compound	space group	system	method	remark	result	observed
SiGe7	P3m1	-4.5% uniaxial strain along [0001], other dimensions held	DFT (LDA)	-	theoretical band gap 0.0 eV	-
LaOH	Fddd	at 9 GPa	DFT-PBE	-	lattice constant a 7.449 Å; lattice constant b 9.113 Å; lattice constant c 11.33 Å; density 5.386 g/cm³; mean distance to the nearest neighbour 2.319 Å	-
In₂GaP₃	P3m1, trigonal	-	PET-OMat-S (machine-learned potential)	-	lowest optical phonon at the zone centre (negative if imaginary) 49.50 cm⁻¹	-
Li₂Gd₂Si₃	Cmcm, orthorhombic	-	PBE+U	-	magnetic moment 0.0 μB/atom	-
HfSnO₄	C2/m, monoclinic	on the lattice of HfTiO4	DFT-PBE	-	theoretical smallest direct gap 3.684 eV	-
ordered Ta₀.₂₅Nb₀.₇₅N	Pmm2, orthorhombic	-	TPSS	doubtful: it includes the strain energy of another functional's geometry	energy relative to the Fmm2 order -0.674 meV/atom	-
Au₁₀SnBi	C2, monoclinic	-0.8% uniaxial strain along [100]	MACE-MPA-0 (machine-learned potential)	-	volume 20 Å³/atom	-
SrAl₂ZrO₆	P4/mmm, tetragonal	-	rigid-ion Morse (force field)	-	bulk modulus 206 GPa	-
SnLa₂TiO₆	R-3, rhombohedral	-	DFT-r2SCAN	doubtful	hole mass (harmonic mean over directions) 0.672 m_e	-
Ag₂YTe₂F	Cmmm, orthorhombic	-	DFT-PBEsol	-	volume 25 Å³/atom	-
CrPSe₄	-	isolated sheet, +1.5% biaxial strain in its plane	PET-OMat-S (machine-learned potential)	-	energy relative to the unstrained cell 2.885 meV/atom; mean in-plane stress, positive in tension 0.803 N/m	-
RuSi₂	Fm-3m, cubic	-	PET-OMat-S (machine-learned potential)	without LO-TO splitting	highest zone-center phonon 290 cm-1	-
RuIrCo₂	C2/m, monoclinic	-	PET-OMat-S (machine-learned potential)	-	formation energy 0.1 eV/atom	-
PtRuGeSi	Pmc2₁, orthorhombic	-	DFT-PBEsol	-	volume 15 Å³/atom	-
orthorhombic Ca₃Mn₂O₇	Cmc2₁, orthorhombic	-	DFT-r2SCAN	-	longest distance from Mn to its first shell of neighbours 1.922 Å	-
PbSiO₄	F-43m, cubic	-	DFT-PBE	-	formation energy -1.4 eV/atom	-
cubic K₃Sb	Fm-3m, cubic	-	DFT-r2SCAN	-	volume 38 Å³/atom	volume 38.29 Å³/atom (diffraction)
Si₃CO₈	C2, monoclinic	-	DFT-PBEsol	-	bulk modulus 33 GPa	-
Cu₂GaAlO₄	Pnnm, orthorhombic	-3% biaxial strain in the (001) plane	TASK	-	electron effective mass 0.66 m_e	-
WAsO5	Pnma	-	DFT-PBE	doubtful	density of states within about 0.4 eV of the Fermi level 0.311 states/eV per atom	-
PtPdSe4	P21/c	+2% uniaxial strain along [001], other dimensions held	rev-vdW-DF2	-	mean distance to the nearest neighbour 2.457 Å; shortest distance from Pt to its first shell of neighbours 2.468 Å; longest distance from Pt to its first shell of neighbours 2.479 Å	-
Ba3AlPO7	P63mc	-	HSE06@PBE	-	theoretical band gap 5.0 eV	-
SrCaTi₂O₆	P4/mmm, tetragonal	-	SevenNet-0 (machine-learned potential)	-	elastic constant C44 91.05 GPa; Poisson's ratio (Hill average) 0.262; longitudinal speed of sound in a polycrystal 8.255 km/s; transverse speed of sound in a polycrystal 4.687 km/s; elastic Debye temperature 677.3 K	-
α-Ti	-	+2.25% uniaxial strain along [0001], other dimensions held	DFT (LDA)	-	lowest optical phonon at the zone centre (negative if imaginary) 100.3 cm⁻¹	-
Pb2AsTaO6	Amm2	-	LAK	-	theoretical band gap 1.0 eV	-
Cd4S3Te	Amm2	+3% biaxial strain in the (010) plane	Stillinger-Weber (force field)	-	volume 28 Å³/atom	-
ordered AlP₀.₃₇₅As₀.₆₂₅	Cm, monoclinic	Cm order with 54% unlike pairs	DFT-r2SCAN	doubtful: it includes the strain energy of another functional's geometry	energy relative to the Cm order with 46% unlike pairs -1.342 meV/atom	-
wurtzite MgS	P63mc	-	HSE06@PBE	-	theoretical smallest direct gap 4.373 eV	-
inverse Heusler Mn₂CoAl	F-43m, cubic	+0.8% biaxial strain in the (001) plane	DFT-PBEsol	doubtful	largest spin moment on one atom 2.450 μB; energy relative to the unstrained cell 1.236 meV/atom; mean in-plane stress, positive in tension 2.285 GPa	-
ZrBr₂	-	isolated sheet	WC	doubtful	electron effective mass 0.65 m_e	-
C16 Zr₂Rh	-	-	DFT-PBEsol	-	volume 19 Å³/atom	-
AuMg4As3	P-6m2	-	PET-OMAD-S (machine-learned potential)	-	formation energy -0.3 eV/atom	-